{"compound": "In3GaP4", "space_group": "P-43m", "observed": "In0.75Ga0.25P (P63mc): band gap 1.6 eV (nanostructure, 10 K, photoluminescence assigned to band-to-band emission)", "method": "HSE", "calculated band gap [eV]": 1.73}
{"compound": "monoclinic Cl8 In1 Ta1", "space_group": "P2", "system": "(010)-plane biaxial strain: -0.75%", "method": "HSE06@PBE", "calculated band gap [eV]": 4.14}
{"compound": "cubic tricobalt tetrasulfide", "space_group": "Fd-3m", "system": "(110)-plane biaxial strain: -0.75%", "method": "r²SCAN", "calculated band gap [eV]": 0.00}
{"compound": "monoclinic Nb1 O10 Ta1 V2", "space_group": "Pm", "method": "HSE", "calculated band gap [eV]": 3.10}
{"compound": "trigonal As1 In3 P2", "space_group": "P3m1", "method": "r²SCAN", "calculated band gap [eV]": 0.40}
{"compound": "MnP-type IrSi", "space_group": "Pnma", "system": "at 10 GPa", "method": "r²SCAN", "calculated band gap [eV]": 0.00}
{"compound": "monoclinic Ag2 Au3 Sn1", "space_group": "C2/m", "system": "lattice fixed to that of Au3In2Sn", "method": "GGA-PBE", "remark": "doubtful: it relaxed to a cell whose proportions differ from the given one's by over 8%", "calculated band gap [eV]": 0.00}
{"compound": "GeSi2O6", "space_group": "C222", "system": "on the lattice of SnSi2O6", "method": "GGA-PBEsol", "calculated band gap [eV]": 3.20}
{"compound": "tetragonal O2 S1 Sr1 Zr1", "space_group": "P4/mmm", "method": "GGA-PBEsol", "calculated band gap [eV]": 1.87}
{"compound": "In3PAsSb", "space_group": "Cm", "system": "-3.6% biaxial strain in the (001) plane, other dimensions held", "method": "GGA-PBE", "calculated band gap [eV]": 0.00}
{"compound": "monoclinic Mo4 S1 Se7", "space_group": "Pm", "system": "+1.2% axial strain in the [100] direction", "method": "HSE06@PBE", "calculated band gap [eV]": 1.12}
{"compound": "trigonal Ga3 Li1 Na2 S3 Se3", "space_group": "P31m", "system": "P31m chemical order, 67% hetero-pairs", "method": "WC", "calculated band gap [eV]": 0.90}
{"compound": "half-Heusler ZrPtSn", "method": "GW (G0W0 from PBE)", "calculated band gap [eV]": 1.21}
{"compound": "trigonal Ga2 In1 N6 Y3", "space_group": "P3m1", "method": "r²SCAN", "calculated band gap [eV]": 1.24}
{"compound": "orthorhombic Ta1 W1", "space_group": "Cmmm", "system": "-4.5% axial strain in the [010] direction", "method": "GGA-PBEsol", "calculated band gap [eV]": 0.00}
{"compound": "cuprite copper(I) oxide", "system": "(001) in-plane biaxial strain of +4.5%, no out-of-plane cell relaxation", "observed": "unstrained Cu2O (cuprite, Pn-3m): band gap 2.1 eV", "method": "GW (G0W0 from LDA)", "calculated band gap [eV]": 1.10}
{"compound": "rutile (titania)", "system": "(110)-plane biaxial strain: +2.4%", "observed": "unstrained TiO2 (rutile, P42/mnm): band gap 3.0 eV (direct)", "method": "GGA-PBE", "calculated band gap [eV]": 1.77}
{"compound": "hexagonal Al1 As4 B3", "space_group": "P-6m2", "method": "PBE+D3(BJ)", "calculated band gap [eV]": 0.54}
{"compound": "Mo1 S2 Se2 W1", "system": "free-standing 2D crystal", "method": "PBE+rVV10L", "calculated band gap [eV]": 1.62}
{"compound": "rhombohedral boron subphosphide", "space_group": "R-3m", "system": "P = 3 GPa", "observed": "B6P (boron carbide type, R-3m) at ambient pressure: band gap 3.3 eV (300 K, indirect, E perpendicular to c, optical absorption)", "method": "DFT-LDA", "calculated band gap [eV]": 2.43}
{"compound": "A15 Nb3Rh", "system": "(001)-plane biaxial strain: +1.6%", "observed": "unstrained Nb3Rh (Pm-3n): band gap 0 eV (a metal, no gap)", "method": "LAK", "calculated band gap [eV]": 0.00}
{"compound": "hexagonal Nb1 Rh2", "space_group": "P6422", "system": "P = 4.5 GPa", "method": "revTPSS", "calculated band gap [eV]": 0.00}
{"compound": "orthorhombic Mo3 Se4 Te4 W1", "space_group": "Imm2", "system": "(010)-plane biaxial strain: +1.5%", "method": "rVV10", "calculated band gap [eV]": 0.60}
{"compound": "hexagonal N2 Nb1 Ta1", "space_group": "P-6", "system": "(0001) in-plane biaxial strain of -1.5%, no out-of-plane cell relaxation", "method": "GGA-PBEsol", "calculated band gap [eV]": 0.00}
{"compound": "trigonal selenium", "space_group": "P3121", "system": "(0001) in-plane biaxial strain of +2%, no out-of-plane cell relaxation", "observed": "unstrained Se (grey (trigonal), P3121): band gap 1.8 eV", "method": "r2SCAN+D3(BJ)", "remark": "doubtful: it relaxed to a cell whose proportions differ from the given one's by over 8%", "calculated band gap [eV]": 1.16}
{"compound": "monoclinic Cs1 F2 N2 Re1", "space_group": "C2/c", "method": "PBE0@PBE", "calculated band gap [eV]": 2.65}
{"compound": "tetragonal cupric iodide", "space_group": "P42/nmc", "method": "HSE", "calculated band gap [eV]": 0.00}
{"compound": "Cs2HgF4", "space_group": "I4/mmm", "system": "+3% biaxial strain in the (001) plane, other dimensions held", "method": "B3LYP", "calculated band gap [eV]": 4.29}
{"compound": "orthorhombic Au1 Co1 Sn8", "space_group": "C222", "method": "GGA-PBE", "calculated band gap [eV]": 0.00}
{"compound": "wurtzite zinc(II) selenide", "observed": "band gap 2.8 eV (wurtzite)", "method": "PBEsol+D3", "calculated band gap [eV]": 1.56}
{"compound": "orthorhombic Pd2 Pt3 Ru1 Si3", "space_group": "Amm2", "system": "lattice fixed to that of RuPd2Ni3Si3", "method": "GGA-PBEsol", "calculated band gap [eV]": 0.00}
{"compound": "TiWRuCo", "space_group": "P4mm", "method": "LDA (VWN)", "calculated band gap [eV]": 0.00}